Formula; Symmetry; Case; lab value; Functional; Remark; Highest zone-center phonon frequency [cm-1]
Ta3Mo3N4; P4mm; -; -; r²SCAN; without LO-TO splitting; 613
tetragonal TiZrCa₂O₆; I4/m, tetragonal; -; -; rigid-ion Morse (force field); without LO-TO splitting; 934
tetragonal BaTiO3; P4mm; -; highest zone-centre phonon 519 cm⁻¹ (polycrystal, Raman); GGA-PBEsol; "doubtful; without LO-TO splitting"; 523
zinc-blende AlAs; -; on the lattice of GaAs; unstrained AlAs (zinc blende, F-43m): highest zone-centre phonon 363 cm⁻¹ (Raman); optB88-vdW; without LO-TO splitting; 341
cubic TiC; -; at 6 GPa; -; GGA-PBEsol; without LO-TO splitting; 563
rock-salt ScN; Fm-3m; -0.75% biaxial strain in the (001) plane; ScN (Fm-3m): highest zone-centre phonon 340.7 cm⁻¹ (film, spectroscopic ellipsometry); GGA-PBE; without LO-TO splitting; 313
Hf4GaN3; P63/mmc; -; -; PET-OMat-S (machine-learned potential); without LO-TO splitting; 542
trigonal Cd₃SeTe₂; P3m1, trigonal; at 4.5 GPa; -; PBE+D3; without LO-TO splitting; 207
rock-salt LaAs; -; -2.4% biaxial strain in the (001) plane; -; CHGNet 0.3.0 (machine-learned potential); without LO-TO splitting; 95
trigonal Zn₄S₂SeTe; P3m1, trigonal; -; -; Stillinger-Weber (force field); without LO-TO splitting; 429
trigonal GeSSe; P-3m1, trigonal; -; -; LDA; without LO-TO splitting; 381
NiAs-type BiPt; P6₃/mmc, hexagonal; -; -; GGA-PBEsol; without LO-TO splitting; 172
trigonal LiBSe₂; P3m1, trigonal; -; -; LDA; without LO-TO splitting; 798
TaSe₂; -; two-dimensional (2D) nanosheet, +1% biaxial strain in its plane; -; PET-OMat-S (machine-learned potential); without LO-TO splitting; 243
tetragonal WO₃; P4/nmm, tetragonal; -1% biaxial strain in the (001) plane; -; SevenNet-0 (machine-learned potential); without LO-TO splitting; 1010
Sr3TiMoO7; I4mm; -; -; PET-OMat-S (machine-learned potential); without LO-TO splitting; 624
orthorhombic MgHg₂STe₂; Imm2, orthorhombic; -1% uniaxial strain along [100]; -; GGA-PBEsol; without LO-TO splitting; 327
cubic Ga₂PdLi; Fm-3m, cubic; at 15 GPa; -; r²SCAN; "doubtful; without LO-TO splitting"; 423
Sr2NbPbO6; P4/mmm; -; -; MACE-MPA-0 (machine-learned potential); without LO-TO splitting; 620
rhombohedral ScSbSe₂Te; R3m, rhombohedral; -; -; optB88-vdW; without LO-TO splitting; 245
hexagonal PtFeP; P-62m, hexagonal; -; -; SevenNet-l3i5 (machine-learned potential); without LO-TO splitting; 394
rhombohedral BAlAsSb; R3m, rhombohedral; -; -; GGA-PBEsol; without LO-TO splitting; 601
rhombohedral PdNiCoWSi₈; R3m, rhombohedral; -; -; PET-OMat-S (machine-learned potential); without LO-TO splitting; 392
cubic In₄PN₃; P-43m, cubic; -; -; PET-MAD-S 1.6 (machine-learned potential); without LO-TO splitting; 498